B₂Te₅ (I4/m, tetragonal) | RPBE | atomic volume 30.6 Å3/atom
Zr₄Al₃ (P6/mmm, hexagonal), +1.2% biaxial strain parallel to (0001) | r2SCAN meta-GGA | atomic volume 20.0 Å3/atom
Nb₂Se₃ (P2₁/m, monoclinic), -1.5% biaxial strain parallel to (001) | GFN1-xTB (tight binding) | atomic volume 17.9 Å3/atom; vs measured: unstrained Nb2Se3 (P21/m): volume = 20.02 Å³/atom (diffraction)
K₄P₃Br₃ (Cm, monoclinic) | DFT (PBE) | atomic volume 42.4 Å3/atom
Ni₂Cu (I4/mmm, tetragonal), +2% biaxial strain parallel to (001) | MEAM (force field) | atomic volume 11.4 Å3/atom
TaNbCN (Cm, monoclinic), [010] axis strained uniaxially by -3.6% | DFT (PBEsol) | atomic volume 10.5 Å3/atom
AgMgAuSn (F4̄3m, cubic), under 1.5 GPa | r2SCAN meta-GGA | atomic volume 18.9 Å3/atom
MnFePtNi₉ (Amm2, orthorhombic), [100] axis strained uniaxially by +4.5% | PET-OMat-S (machine-learned potential) | atomic volume 11.7 Å3/atom
NbTiO₄ (I4̄m2, tetragonal) | DFT (PBEsol) | atomic volume 12.1 Å3/atom
Tl₃Cl₂Br (P6̄m2, hexagonal) | MACE-MPA-0 (machine-learned potential) | atomic volume 36.5 Å3/atom
Ni₃Pb₂S₂ (R3̄m, rhombohedral), +1% biaxial strain parallel to (0001) | vdW-DF2 | atomic volume 20.7 Å3/atom; vs measured: unstrained Ni3Pb2S2 (R-3m): volume = 17.51 Å³/atom (diffraction)
NaBr2F (P4/mmm), at 1.5 GPa | PET-MAD-S 1.6+D3(BJ) (machine-learned potential) | atomic volume 22.0 Å3/atom
half-Heusler HfNiSi, [001] axis strained uniaxially by +0.75% | DFT (PBEsol) | atomic volume 15.8 Å3/atom
GaN (gallium(III) nitride) (P6₃/mmc, hexagonal) | DFT-LDA | atomic volume 15.3 Å3/atom; vs measured: GaN (P63mc): volume = 11.52 Å³/atom (diffraction)
FeAu₂F₈ (P2₁/c, monoclinic) | PBE+U | atomic volume 15.9 Å3/atom
NbMoS2Se2 (P-6m2), at 6 GPa | PBE+D3(BJ) | atomic volume 17.5 Å3/atom